compound; space group; theory; E_f [eV/atom]; measured
cubic B6 Yb1; Pm-3m, cubic; revPBE+D3; -0.43; -
yellow-phase CsPbI3; -; HSE; -1.15; formation enthalpy = -538.9 kJ/mol (solution calorimetry in DMSO)